Simulation summary

In the lab, MnAl2O4 (Fd-3m) shows a shear modulus of 88.7 GPa (single crystal, Brillouin scattering). We ran r²SCAN+U on galaxite (manganese aluminate) and found that its shear modulus G is 84 GPa and its modulus of elasticity is 222 GPa.
Experimentally, Hf2Si (I4/mcm) has a density of 11.49 g/cm³ (Al2Cu type). When dihafnium silicide [I4/mcm] is calculated with r2SCAN, the D_calc is 11.50 g/cm^3, the energy relative to competing phases is -75 meV per atom, the cohesion energy is 6.59 eV/atom and the DOS at the Fermi level is 0.38 per eV per atom.
Experimentally, SrV4O9 (P4/n) has a volume of 13.19 Å³/atom (diffraction). When SrV4O9 [P4/n] is calculated with HSE06, the average volume per atom is 13.6 Å^3/atom.
We ran r2SCAN on a (001) slab of Ru2ThGe2 [I4/mmm] and found that its electron work function is 2.84 eV.
As measured, FeO (Fm-3m) has an ordered moment of 4.03 μB (for Fe, for the composition Fe₀.₉₉O, at 8 K, by neutron diffraction, on a powder). We ran HSE06 on iron(II) oxide [C2/c] and found that its site magnetic moment (max.) is 3.39 μ_B, its magnetic polarization J is 0.00 T and its energy gain of the FM state over the most stable alternative spin configuration is -47 meV per magnetic atom.
When the (110) surface of tetragonal SiS2 [I-42d] is calculated with r²SCAN+rVV10, the valence band maximum below the vacuum level is 7.00 eV.
We ran r2SCAN on β-NiZn [Pm-3m] (remark: the magnetic order is undecided) and found that its site magnetic moment (max.) is 0.21 μ_B, its magnetic polarization J is 0.10 T, its abs((N_↑ − N_↓)/(N_↑ + N_↓)) at EF is 11 % and its energy gain of the FM state over the most stable alternative spin configuration is 4 meV per magnetic atom.
When ReTa [Pm-3m] (compare: elements) is calculated with RPBE, the Eg (RPBE) is 0.00 eV.